DFT results

Sc4CN (P2/m, No. 10), neutral C monovacancy, 24 atoms per supercell, pure elements as reference
functional: DFT (PBEsol)
formation energy E_f: 1.95 eV

ScNb2O6 (P21/c), (010) surface, 9.5 Å film
functional: r2SCAN meta-GGA
E_vac − E_VBM: 4.71 eV

Ba-Zn-Bi compound BaZn2Bi2 (P-3m1, No. 164), (10-11) surface, 7.2-Å-thick slab
functional: optPBE-vdW
remark: doubtful: it includes the strain energy of another functional's geometry
E_surf: 0.31 J/m²

Mg-Rh-Zn compound MgRh2Zn2, (100) slab, thickness ≈ 14 Å, indices referred to the ordered cell, Al substituted for the outermost Zn
functional: HSE06 hybrid DFT
work function φ: 4.17 eV

Ag-In-Sn compound AgInSn (P2/m, No. 10), neutral Sn monovacancy, 24 atoms per supercell, pure elements as reference
functional: r2SCAN+rVV10
formation energy E_f: 0.60 eV

lead tin selenide PbSn4Se5 (C2/m, No. 12)
functional: SG4
remark: doubtful: it includes the strain energy of another functional's geometry
enthalpy of formation: -0.46 eV per atom

magnesium vanadium zirconium oxide MgV2ZrO6 (R3, No. 146)
functional: HSE06 hybrid DFT
computed gap between the highest occupied and lowest unoccupied levels: 2.250 eV
maximum site-projected spin moment: 1.664 Bohr magnetons

magnesium cadmium telluride MgCd5Te6 (Cm, No. 8), (010) surface, 13.7-Å-thick slab
functional: HSE06 hybrid DFT
E_vac − E_VBM: 5.91 eV

stannite-type SnHgCu2Te4, Mo replacing Cu, 1 of 8 replaced
functional: DFT (PBEsol)
remark: doubtful
ΔE_sub: 2.32 eV

Ta-W-Mo compound Ta5WMo6 (Immm, No. 71), (001) surface, 6.8-Å-thick slab
functional: HSE06 hybrid DFT
work function φ: 4.74 eV

Pt-Ag compound PtAg3 (Pm-3m, No. 221), Lu replacing Pt, 1 of 8 replaced
functional: DFT-LDA
DOS within ~0.4 eV of E_F: 0.340 states/eV per atom

Heusler Ru2TiSi
functional: r2SCAN+SOC
remark: doubtful: the gap is so narrow that the bands may be crossed or inverted
computed E_g: 0.08 eV
measured: band gap = 0.24 eV (polycrystal)

Ni2YB2C (I4/mmm, No. 139)
functional: r2SCAN+rVV10
DOS within ~0.2 eV of E_F: 0.483 states/eV per atom

niobium palladium silicide Nb2PdSi2 (P4/mbm, No. 127), (100) surface, 19.1-Å-thick slab
functional: r2SCAN meta-GGA
average nearest-neighbor distance: 2.469 Å
slab thickness between the outermost nuclei: 17.88 Å
min. internuclear distance: 2.337 Å

calcium platinum germanide CaPtGe (P2_13, No. 198), (001) surface, 12.9-Å-thick slab
functional: r2SCAN meta-GGA
E_surf: 1.16 J/m²

scandium silver telluride ScAgTe2 (P-42_1m, No. 113), (001) surface, 18.2-Å-thick slab
functional: DFT (PBEsol)
conduction band minimum below the vacuum level: 4.23 eV

PdNi3Se6 (R3)
functional: HSE12s
DOS within ~0.4 eV of E_F: 0.434 states/eV per atom

nickel chloride NiCl2 (P6_3mc, No. 186)
functional: MS2
magnetization M: 0.67 μB/atom

palladium tin silicide Pd5SnSi (P4/mmm, No. 123), neutral Pd monovacancy (12-fold site), 28-atom host supercell
functional: SCAN+rVV10
DOS within ~0.4 eV of E_F: 0.242 states/eV per atom

ordered W0.25Mo0.75C (Pmn2_1, No. 31)
functional: DFT (PBEsol)
Debye temperature derived from elastic moduli: 767.8 K

Ba3Au2In7 (R-3m)
functional: r2SCAN meta-GGA
a-axis lattice constant: 6.339 Å
c: 29.32 Å

Cs2ThI4Br2 (I4/mmm)
functional: DFT (PBEsol)
remark: doubtful
reciprocal of the direction-averaged inverse hole effective mass: 0.896 mₑ

ordered GeS0.5Te0.5 (Pmc2_1, No. 26), two-dimensional crystal, 2L
functional: rVV10
cleaving energy: 0.51 J/m²

InAlS2 (C2/m)
functional: SevenNet-0 (machine-learned potential)
enthalpy of formation: -0.81 eV per atom

Hf-Ti-Mn-Ir compound Hf2Ti2Mn3Ir (Pmmm, No. 47)
functional: PBEsol+DMFT
maximum PM-phase persistent d-shell moment: 0.484 Bohr magnetons
maximum instantaneous local moment of a d shell: 1.942 Bohr magnetons
quasiparticle mass renormalization: 1.420

calcium magnesium nickel germanide CaMgNiGe2 (I-4m2, No. 119), neutral O interstitial, 25-atom host supercell
functional: r2SCAN-L
DOS within ~0.4 eV of E_F: 0.444 states/eV per atom

Zr-Au-In compound Zr4AuIn3 (P4/mmm, No. 123), Hf replacing Zr (next to 8 In and 4 Zr), 1 of 16 replaced
functional: r2SCAN meta-GGA
DOS within ~0.4 eV of E_F: 0.623 states/eV per atom

Ag-Cu-Zn compound AgCu5Zn4 (P4/mmm, No. 123)
functional: DFT (PBEsol)
remark: doubtful
DOS within ~0.4 eV of E_F: 0.239 states/eV per atom

Au-Ag compound AuAg3 (I4/mmm, No. 139), neutral Ag monovacancy (site 1 of 2), 32-atom host supercell
functional: mBEEF
DOS within ~0.4 eV of E_F: 0.261 states/eV per atom

gallium aluminum nitride Ga2AlN3 (Cc, No. 9), Cd replacing Al, 1 of 6 replaced
functional: HSE06 hybrid DFT
remark: doubtful: the cell isn't fully relaxed
ΔE_sub: 6.63 eV

mercury phosphide HgP2 (P6_3/mmc, No. 194)
functional: MACE-MPA-0 (machine-learned potential)
remark: without LO-TO splitting
highest-frequency Γ mode without LO–TO splitting: 389 cm⁻¹

ordered Cd0.8Hg0.2Se0.2Te0.8(010) (Cm, No. 8), 4.5-Å-thick slab
functional: DFT-LDA
conduction band minimum below the vacuum level: 3.55 eV